Simulation summary

With PBEsol, we obtain for theta-tantalum nitride (P-6m2) (remark: without LO-TO splitting) a highest zone-center phonon frequency of 554 cm-1.
Calculations on an atomically thin sheet of cadmium iodide with PBE yield an electron affinity of 3.92 eV.
Calculations on cubic perovskite potassium tantalate with vdW-DF yield a volume of 13.3 Å³/atom. Experimentally, it has a volume of 12.69 Å³/atom (298 K, diffraction).
With PET-OMat-S (machine-learned potential), we obtain for monoclinic ordered Zr0.25Ti0.75O2 (Pm) (+1% uniaxial strain along [100]) an energy relative to the unstrained cell of 0.227 meV/atom and a uniaxial stress, positive in tension of 0.434 GPa.
With PBEsol, we obtain for monoclinic FeCoB2 (P2_1/m) a density of states within about 0.2 eV of the Fermi level of 0.666 states/eV per atom, a spin polarisation near the Fermi level of -67.37 % and a largest spin moment on one atom of 0.997 μB.
Calculations on rhombohedral ordered In0.25Ga0.75P (R3m) with LDA yield a hole mass (harmonic mean over directions) of 0.162 m_e.
With PBEsol, we obtain for orthorhombic TiV2NbS8 (Cmm2) a density of states within about 0.4 eV of the Fermi level of 0.626 states/eV per atom.
Calculations on monoclinic Ba2LaMnO5 (P2_1) with r²SCAN yield a largest spin moment on one atom of 3.570 μB.
With PBE0, we obtain for tetragonal ordered GaP0.2As0.8 (I-4) (+0.75% biaxial strain in the (001) plane) a theoretical smallest direct gap of 1.804 eV. As measured, GaP0.2As0.8 (alloy, F-43m) has a band gap of 1.67 eV (polycrystal, 1e+17 carriers per cm³, 300 K, direct, electroreflectance).
With PBE, we obtain for rhombohedral mercury (R-3m) (remark: doubtful) a lattice constant a of 4.921 Å, a lattice constant c of 4.225 Å and a mean distance to the nearest neighbour of 3.171 Å.
Calculations on Sc2GaAlN4 (P3m1) (at 3 GPa) with PBE yield a volume of 12.7 Å³/atom.
With MACE-MPA-0 (machine-learned potential), we obtain for monoclinic Ir5CoSi2Ge (Pm) (remark: without LO-TO splitting) a highest zone-center phonon frequency of 407 cm-1.
Calculations on rhombohedral sodium lutetium sulfide (R-3m) (+3% uniaxial strain along [1-100]) with HSE06@PBE yield a theoretical smallest direct gap of 4.363 eV.
With PBE+D3(BJ), we obtain for trigonal WMoS3Se (P3m1) a formation energy of -0.89 eV/atom.
With MEAM (force field), we obtain for CsCl-type CuPd (-2% biaxial strain in the (001) plane) an energy relative to the unstrained cell of 0.889 meV/atom and a mean in-plane stress, positive in tension of -0.439 GPa.
With PBEsol, we obtain for tetragonal Th2BiN2 (I4/mmm) (at 1 GPa) a density of states within about 0.2 eV of the Fermi level of 0.172 states/eV per atom.
Calculations on orthorhombic barium zinc fluoride (Cmc2_1) with r²SCAN yield a lattice constant a of 4.212 Å, a lattice constant b of 14.50 Å, a lattice constant c of 5.822 Å, a density of 5.206 g/cm³ and a mean distance to the nearest neighbour of 2.107 Å. Experimentally, it has a = 4.19, b = 14.518, c = 5.836 Å (50 K, diffraction, on the paper's own axes).
With LDA, we obtain for cubic ZrCu2Ag (Fm-3m) (remark: doubtful: it includes the strain energy of another functional's geometry) a formation energy of -0.08 eV/atom.
Calculations on KLaZr2O6 (Pmm2) with r²SCAN (remark: doubtful) yield a volume of 14.2 Å³/atom.
With SevenNet-0 (machine-learned potential), we obtain for Cu3Au-type Mg3In a bulk modulus of 38 GPa.
Calculations on orthorhombic MgSnSb2 (Ima2) with MACE-MPA-0 (machine-learned potential) yield a formation energy of -0.05 eV/atom.
Calculations on InAlSb2 (P3m1) with PBE yield a volume of 33.4 Å³/atom.
Calculations on B31 nickel monosilicide (+2.4% uniaxial strain along [001]) with GFN1-xTB (tight binding) (remark: doubtful: it relaxed to a cell whose proportions differ from the given one's by over 8%) yield a volume of 14.1 Å³/atom. In experiments on unstrained NiSi (Pnma), the volume is 12.09 Å³/atom (diffraction).
With GFN1-xTB (tight binding), we obtain for hexagonal boron nitride (P6_3/mmc) a shear modulus (Hill average) of 79.68 GPa, a Young's modulus (Hill average) of 197.6 GPa, an energy relative to the R3m structure of -0.32 meV/atom and a Poisson's ratio (Hill average) of 0.240. When it is measured, the Young's modulus is 84 GPa (h-BN, ceramic, 298 K) and the Poisson's ratio is 0.3 (hexagonal (h-BN)). When BN (cubic, F-43m) is measured, the shear modulus is 405 GPa (polycrystal, 298 K).